{"compound": "orthorhombic Tb₃Ni₂Ga₉", "space_group": "Immm", "method": "DFT (r2SCAN)", "mass density [g/cm^3]": 8.35, "energy relative to competing phases [meV atom⁻¹]": 27, "DOS at the Fermi level [per eV per atom]": 0.31}
{"compound": "SbSiSe", "space_group": "Pnna", "method": "a photodiode's simulation (drift-diffusion, with HSE06's gap and AMSET on r2SCAN's bands)", "PD bandwidth [GHz]": 0.72, "bandwidth-efficiency product (BEP) [GHz]": 0.72, "saturation current density J_sat [A/cm²]": 35.5, "QE at 355 nm [%]": 100}
{"compound": "inverse spinel MgFe₂O₄", "space_group": "P4₁22", "experiment": "MgFe2O4 (spinel, Fd-3m): ordered moment = 2.48 μB (for Fe, Fe3+ on octahedral B site, 14 mol% Mg on A sites, neutron diffraction), saturation magnetisation = 0.14 T", "method": "DFT (r2SCAN)", "maximum magnetic moment on an individual atom [Bohr magnetons]": 3.79, "saturation magnetization [T]": 0.00, "energy gain of the FM state over the most stable alternative spin configuration [meV per magnetic atom]": -327}
{"compound": "tetragonal CuGa₂AsS₂", "space_group": "I4̄m2", "method": "hybrid DFT (HSE06)", "calculated VBM–CBM gap [eV]": 1.14}
{"compound": "Rb2S3", "space_group": "Cmc21", "method": "TASK", "calculated smallest vertical gap minus fundamental gap at the TASK level [eV]": 0.04}
{"compound": "As2TeSe2", "space_group": "C2/m", "method": "r2SCAN+rVV10", "heat of formation [eV atom⁻¹]": -0.09}
{"compound": "monoclinic Sc₂V₃O₈", "space_group": "C2/m", "method": "harmonic phonons in HSE06 (with PBEsol+U's Born charges)", "HSE06 highest zone-center phonon frequency without the non-analytical correction [1/cm]": 728, "wavenumber of the largest imaginary mode at the HSE06 level (written as negative, 0 if absent) [1/cm]": -419, "lowest ω_opt(Γ) from HSE06 (< 0 if imaginary) [1/cm]": -419, "lowest phonon frequency at cell-doubling wavevectors (HSE06, negative if imaginary) [1/cm]": -404, "highest phonon wavenumber from the HSE06 hybrid functional [1/cm]": 777}
{"compound": "orthorhombic Sc₃SiS₂", "space_group": "Immm", "method": "DFT (r2SCAN)", "mass density [g/cm^3]": 3.36, "energy relative to competing phases [meV atom⁻¹]": 9, "atomization energy per atom [eV atom⁻¹]": 5.47, "DOS at the Fermi level [per eV per atom]": 0.29}
{"compound": "orthorhombic LaMn₆Ge₆", "space_group": "Cmmm", "system": "j: 0.55, double counting: fixed, bands: r2scan, kelvin: 600", "method": "r2SCAN+DMFT at 600 K with J = 0.55 eV and a fixed double counting, paramagnetic, with an assumed rate for phonons", "DMFT-calculated dc resistivity in the PM phase at 600 K [uOhm cm]": 181, "DMFT thermopower in the paramagnetic state at 600 K [uV/K]": -7}
{"compound": "Ni20Zn3B6", "space_group": "Fm-3m", "experiment": "volume = 10.14 Å³/atom (diffraction)", "method": "DFT (r2SCAN)", "volume per atom [A^3/atom]": 9.7}
{"compound": "D03 Fe₃Ge", "method": "r2SCAN, from the optical spectrum", "ωp,intra [eV]": 6.18}
{"compound": "rhombohedral ZnAlSbTe", "space_group": "R3m", "method": "Boltzmann equation in r2SCAN+rVV10", "fractional contribution of intermode tunnelling to κph at T = 300 K from the phonon Boltzmann equation in r2SCAN [%]": 0.31, "ratio of maximum to minimum directional lattice thermal conductivity at 300 K from the Boltzmann transport equation with the r2SCAN functional": 1.12, "κ_lat along the lowest-conductivity axis (T = 300 K, BTE, r²SCAN) [W m⁻¹ K⁻¹]": 15.06, "⟨Γ/ω⟩ (phonon BTE, r2SCAN, 300 K) [%]": 0.65, "BTE-calculated mean phonon thermal conductivity κph at 300 K using the r²SCAN functional [W m⁻¹ K⁻¹]": 16.25}
{"compound": "rhombohedral CuGeAsSe", "space_group": "R3m", "method": "hybrid DFT (HSE06)", "remark": "without scattering by electrons; metallic, and in good metals electrons carry most of the heat; the lattice part leaves out scattering by electrons, so may be too high", "phonon thermal conductivity along a at 300 K from the BTE with HSE06 force constants [W m⁻¹ K⁻¹]": 13.09, "κph,b (300 K, HSE06 BTE) [W m⁻¹ K⁻¹]": 13.09, "BTE-predicted c-direction phonon thermal conductivity κph at 300 K in HSE06 [W m⁻¹ K⁻¹]": 9.54, "Tr(κL)/3 of the isotope-pure crystal at 300 K from the phonon Boltzmann equation with HSE06 [W m⁻¹ K⁻¹]": 12.16, "HSE06 BTE lattice thermal conductivity κL in the best-conducting direction at 300 K [W m⁻¹ K⁻¹]": 13.09}
{"compound": "Pd7InGa2", "space_group": "I4/mmm", "system": "(116) surface", "method": "r2SCAN+rVV10", "electron work function [eV]": 4.79}
{"compound": "triclinic CaTi₂S₄", "space_group": "P1̄", "method": "DFT (r2SCAN)", "shear modulus G [GPa]": 44, "E [GPa]": 107}
{"compound": "Sc5GeTe4", "space_group": "C2/m", "method": "r2SCAN+rVV10", "mass density [g/cm^3]": 5.50, "energy relative to competing phases [meV atom⁻¹]": 13, "atomization energy per atom [eV atom⁻¹]": 4.82, "DOS at the Fermi level [per eV per atom]": 0.49}
{"compound": "orthorhombic Sc₄HgS₂", "space_group": "Cmcm", "system": "(0 2 3) surface", "method": "DFT (r2SCAN)", "electron work function [eV]": 3.22}
{"compound": "TiFe6Al6", "space_group": "Immm", "method": "DFT (r2SCAN)", "maximum magnetic moment on an individual atom [Bohr magnetons]": 2.16, "saturation magnetization [T]": 0.80, "modulus of the electron spin polarization P(EF) [%]": 16, "energy gain of the FM state over the most stable alternative spin configuration [meV per magnetic atom]": 28}
{"compound": "rhombohedral Mg₂Mn₃O₈", "space_group": "R3̄m", "method": "r2SCAN+U", "phonon mean free path at 50% cumulative lattice thermal conductivity at 300 K (BTE, r2SCAN+U) [nm]": 69.2, "four-phonon scattering fraction for heat-carrying modes at 300 K from the Boltzmann transport equation with r2SCAN+U [%]": 3.9}
{"compound": "monoclinic La₅Hg₂", "space_group": "C2/c", "system": "(2 2 1) surface", "method": "DFT (r2SCAN)", "surface energy σ [J m⁻²]": 0.81}
{"compound": "cubic MgV₄Se₈", "space_group": "F4̄3m", "method": "time-dependent r2SCAN", "main EELS peak energy (TDDFT) [eV]": 19.9}
{"compound": "cubic antiperovskite Ti₃TlN", "method": "DFT-PBEsol", "compression modulus [GPa]": 170}
{"compound": "triclinic SbAs₃Se₆", "space_group": "P1̄", "system": "temperature: 300", "method": "r2SCAN+rVV10", "highest principal lattice thermal conductivity (LTC) at 300 K from an r2SCAN phonon BTE calculation [W m⁻¹ K⁻¹]": 2.70, "isotopically pure average lattice thermal conductivity at 300 K (r2SCAN, BTE) [W m⁻¹ K⁻¹]": 1.68, "Γ_4ph/Γ_total of heat-carrying phonons at 300 K (r2SCAN, BTE) [%]": 8.0, "cutoff MFP giving half of the total lattice thermal conductivity at 300 K by the BTE with the r2SCAN meta-GGA [nm]": 22.2, "lattice thermal conductivity κa at 300 K from r2SCAN BTE calculations [W m⁻¹ K⁻¹]": 1.60, "lattice thermal conductivity along the b axis at 300 K (BTE, r2SCAN) [W m⁻¹ K⁻¹]": 0.67}
{"compound": "orthorhombic MnGaSbO₅", "space_group": "Pbam", "method": "r2SCAN+U", "volume per atom [A^3/atom]": 11.3}
{"compound": "orthorhombic SiAs₂", "method": "r2SCAN, of the electrons alone, at long wavelengths", "real part of the refractive index": 3.202, "Δn": 0.458}
{"compound": "tetragonal Ti₅VFe₄", "space_group": "P4/mmm", "method": "DFT (r2SCAN)", "shear modulus G [GPa]": 99, "E [GPa]": 249}
{"compound": "tetragonal Hf₂GaSb₃", "space_group": "P4̄m2", "system": "(1 1 0) surface", "method": "DFT (r2SCAN)", "surface energy σ [J m⁻²]": 1.04}
{"compound": "monoclinic MgZn₂Te₃", "space_group": "Cc", "method": "r2SCAN+rVV10", "compression modulus [GPa]": 47}
{"compound": "orthorhombic LaZn₂", "space_group": "Imma", "method": "DFT-PBEsol", "ωln [meV]": 9.3, "clean-limit London penetration depth [nm]": 70, "intrinsic coherence length ξ0 [nm]": 69, "relative width of the superconducting gap distribution on the Fermi surface [%]": 24, "λ⟨ω²⟩ [meV²]": 102}
{"compound": "monoclinic Ca₂ZrO₄", "space_group": "C2/m", "system": "(1 0 0) surface", "method": "DFT (r2SCAN)", "surface energy σ [J m⁻²]": 0.74}
{"compound": "cubic TiV₂O₄", "space_group": "Fd3̄m", "method": "r2SCAN+U, with HSE06's ε∞", "static εr": 9.8}
{"compound": "monoclinic Ag₂InGaO₄", "space_group": "C2/m", "method": "r2SCANh", "heat of formation [eV atom⁻¹]": -1.31}